First-principles data

Calculations on KRb₂Sc₃Te₆ [Cm] with DFT (PBEsol) (remark: doubtful) yield an electron effective mass of 0.65 m_e.
Calculations on BeS [P-3m1] with HSE06+D3 yield a volume of 15.8 Å³/atom.
With HSE06 hybrid DFT, we obtain for La₃Zn₂Ga [P4/mmm] (under biaxial strain of +0.75% in the (100) plane) a calculated band gap of 0.00 eV.
With WC, we obtain for Ca₂Pd₃Ga [R3̄m] a density of states within about 0.2 eV of the Fermi level of 0.405 states/eV per atom.
Calculations on Sb₃GaP₄ [Pm] with r2SCAN meta-GGA yield a mean distance from the Sb site to its 4 nearest neighbours of 2.732 Å.
Calculations on Y₃RuZn₂ [P4/mmm] with PET-OMat-S (machine-learned potential) yield a volume of 21.9 Å³/atom.
Calculations on Ti₂AgAl₃ [Cmmm] (under biaxial strain of -0.75% in the (010) plane) with r2SCAN meta-GGA yield a lattice constant a of 3.924 Å, a lattice constant b of 12.48 Å, a lattice constant c of 3.892 Å, a density of 4.957 g/cm³, a mean distance to the nearest neighbour of 2.764 Å and a shortest distance from Ag to its first shell of neighbours of 2.763 Å.
Calculations on Ti₂Si₃ [P6₃/mmc] with r2SCAN meta-GGA yield a volume of 16.6 Å³/atom.
With PET-MAD-S 1.6+D3(BJ) (machine-learned potential), we obtain for Cu₂ZnSiSe₂Te₂ [Fmm2] a bulk modulus of 63 GPa.
Calculations on Cs₂RbAsF₆ [Fm3̄m] (ε_[110] = -0.8%, uniaxial) with PET-MAD-S 1.6 (machine-learned potential) yield a volume of 20.9 Å³/atom.
With DD-RSH-CAM, we obtain for Cs₂CaMg₂S₄ [C2/m] a calculated band gap of 4.96 eV.
When ZnS (P63mc) is measured, the band gap is 3.91 eV (2H, 2 K, gap at Gamma). Calculations on hexagonal ZnS with HISS yield a calculated smallest direct gap of 3.992 eV.
With PBEsol on HSE06 bands+SOC, we obtain for MgHfN2 [R-3m] an electron mobility at 300 K (mean over directions) of 280.8 cm²/(V s), an electron mobility at 300 K (in the basal plane) of 288.1 cm²/(V s), an electron mobility at 300 K (along c) of 266.0 cm²/(V s), a hole mobility at 300 K (mean over directions) of 101.3 cm²/(V s), a hole mobility at 300 K (in the basal plane) of 125.8 cm²/(V s) and a hole mobility at 300 K (along c) of 52.38 cm²/(V s).
With TM, we obtain for NaLiAl₂O₄ [R3̄m] (superlattice with 1/1 periodicity) a hole mass (harmonic mean over directions) of 2.016 m_e.
With PET-OMAD-S (machine-learned potential), we obtain for Pb₂SiGe₃ [Cm] (remark: metallic, and in good metals electrons carry most of the heat; the lattice part leaves out scattering by electrons, so may be too high) a lowest optical phonon at the zone centre (negative if imaginary) of 36.53 cm⁻¹, a mean lattice thermal conductivity at 300 K of 6.362 W/(m K) and a mean lattice thermal conductivity at 300 K with a single isotope of each element of 6.449 W/(m K).
As measured, TiB2 (P6/mmm) has a volume of 8.55 Å³/atom (diffraction). Calculations on AlB2-type TiB₂ [P6/mmm] with r²SCAN+SOC yield a volume of 8.5 Å³/atom.